- KPbSeI [R3m]: r²SCAN (remark: without LO-TO splitting) highest phonon wavenumber at q = 0 (without LO–TO splitting) 137 1/cm
- elemental gallium [#166], under an applied pressure of 1 GPa: PBEsol (remark: without LO-TO splitting) highest phonon wavenumber at q = 0 (without LO–TO splitting) 287 1/cm [expt.: Ga (Cmce) at ambient pressure: highest zone-centre phonon = 246 cm⁻¹ (Raman scattering)]